r²SCAN+rVV10 gives ScNb₃(PO₄)₆ in R3 an atomic volume of 14.2 A^3/atom.
r²SCAN+rVV10 gives interstitial Se in AgCu2SbTe4 in I-42m (remark: with the framework broken) a binding energy for single-Se insertion of -1.17 eV.
r2SCAN gives Li2CuAl in F-43m a formation energy of -0.17 eV atom⁻¹.
HSE06 gives CaYBiSe₄ in Pnma a formation energy of -1.51 eV atom⁻¹.
the study of a defect in HSE06 (with r²SCAN+rVV10's lattice and size correction) predicts that Se on V's site in V2O5 in Pnma has an EA − E_VBM of the defect (HSE06) of 2.62 eV and a HSE06 energy separation between the deepest defect level and the nearest band edge of 1.07 eV.
r²SCAN+rVV10 predicts that RaCaNi in P2₁/m has a mass density of 5.00 g/cc, an energy relative to competing phases of 120 meV per atom, a cohesive energy of the solid of 2.87 eV atom⁻¹ and a total DOS at the Fermi energy of 0.64 per eV per atom.
a learned potential, on slabs that it relaxed and DFT didn't gives ScGa₂ in Cmmm an average surface energy of the equilibrium crystal shape from slabs relaxed with a machine-learned potential rather than DFT of 1.40 J/m^2, a Wulff area fraction of the main facet family from slabs relaxed with a machine-learning potential but not with DFT of 34 %, a flatness of the Wulff construction from slabs optimized with a machine-learned interatomic potential and not with DFT of 1.14, a Wulff shape elongation (MLIP-relaxed slabs, no DFT relaxation) of 1.03 and a Wulff particle sphericity Ψ (surface slabs relaxed by a machine-learning force field, not DFT) of 0.96.
PBEsol predicts that a (101̄0)-oriented surface of Ti₆GaSn in P6̄m2 has a specific surface energy of 1.89 J/m^2.
r2SCAN gives Sr₂MgWO₆ (strontium magnesium tungstate) in Fm3̄m a theoretical VBM–CBM gap of 3.31 eV. In experiments on Sr2MgWO6 (I4/m), the optical gap is 3.6 eV (at room temperature, from the onset of optical absorption).
r2SCAN predicts that La₂URu₂ in C2/c has a bulk modulus K of 60 GPa.
r2SCAN gives CrBe4Al in P-3m1 a shear modulus of 128 GPa and a tensile modulus of 280 GPa.
r2SCAN gives B2 CaCd in Pm3̄m a mass density of 4.55 g/cc, an energy relative to competing phases of -41 meV per atom, a cohesive energy of the solid of 1.95 eV atom⁻¹ and a total DOS at the Fermi energy of 0.59 per eV per atom.
r²SCAN+U predicts that Mg₃Fe₄V₆O₂₄ in P1̄ has a mass density of 3.55 g/cc and an energy relative to competing phases of 2 meV per atom.
r2SCAN predicts that a (331)-oriented surface of cubic lanthanum oxide fluoride in F4̄3m has a specific surface energy of 0.82 J/m^2.
HSE06 gives Y₃SbO₇ in Cmcm a theoretical direct band gap of 5.13 eV.
r2SCAN gives Mg₃ZnTe₄ in Pmn2₁ a magnetization M of 0.00 μB/atom.
r²SCAN+rVV10 gives a neutral O vacancy in MgGeTeO6 in P42nm (O-rich) a formation energy E_f of 3.00 eV.
HSE06 gives Sc3VO6 in Ia-3 a theoretical direct band gap of 3.18 eV.
r²SCAN+rVV10 predicts that Li₂In₂SiSe₆ in Cc has a formation energy of -0.89 eV atom⁻¹.
r²SCAN+rVV10 predicts that CsGeTaS₅ in P1̄ has a magnetization M of 0.00 μB/atom.
r2SCAN predicts that NdTa₂N₄ in Pnma has an atomic volume of 12.2 A^3/atom.
r2SCAN predicts that SrPt₃Cu₂ in P6/mmm has an elongation of the equilibrium crystal shape of 1.1, a Wulff shape flatness of 1, a fraction of the Wulff shape covered by the predominant {hkl} family of 24 %, an area-averaged γ of the equilibrium crystal shape (ECS) of 1.57 J/m^2, a formation energy of a 5 nm nanoparticle of -0.377 eV atom⁻¹ and a sphericity of the Wulff shape of 0.98.
r2SCAN gives a neutral Bi vacancy in BiScO4 in P2/c a M_tot(with vacancy) − M_tot(pristine) of 1 Bohr magnetons.
r2SCAN gives La2Pt3Si in R-3m a bulk modulus K of 143 GPa.